HfMoAs4 (Cm) | revPBE (remark: doubtful: it includes the strain energy of another functional's geometry) | ΔHf: -0.42 eV atom⁻¹
wurtzite aluminium phosphide (P6₃mc), at 1.5 GPa | r²SCAN+D3(BJ) | cell volume per atom: 20.0 Å^3/atom
Mn2OS (P21/m), -2.4% biaxial strain in the (100) plane, other dimensions held | GGA-PBEsol (remark: doubtful) | total energy per atom referenced to zero strain: 12.07 meV atom⁻¹
Sr₂HfTiO₆ (I4/m) | r²SCAN (remark: doubtful) | orientationally averaged effective hole mass (harmonic average): 1.994 m_e
rhombohedral chromium(III) bromide | r²SCAN+rVV10 | cell volume per atom: 26.5 Å^3/atom [experiment: volume 25.74 Å³/atom (diffraction)]
InGa₂BSb₄ (Pmm2) | PET-OMat-S (machine-learned potential) | elastic Debye temperature θD: 239.9 K
NaSr₂O₆Br (Fm3̄m) | GGA-PBEsol | crystal density: 5.008 g/cm^3 | average distance from each atom to its closest neighbor: 2.028 Å | lattice parameter a: 7.917 Å | average distance from the Br site to its 6 nearest neighbors: 1.786 Å
niobia (P2₁/m), +2.4% uniaxial strain along [100] | optB88-vdW | orientationally averaged effective hole mass (harmonic average): 2.325 m_e
TaNbC2 (P-6), -0.8% biaxial strain in the (0001) plane | CHGNet 0.3.0 (machine-learned potential) | cell volume per atom: 12.2 Å^3/atom
disilicon dinitride oxide (Cmc2₁), at 4 GPa | GGA-PBEsol | wavenumber of the lowest-lying optical phonon at the Brillouin zone centre (negative if imaginary): 197.2 cm⁻¹
CrMoN₂ (P6₃/mmc), +1.2% biaxial strain in the (0001) plane | GGA-PBEsol | relative change in the (0001) interplanar spacing: -0.673 %
K2MnS2 (Ibam) | GGA-PBEsol | calculated band-gap energy: 0.72 eV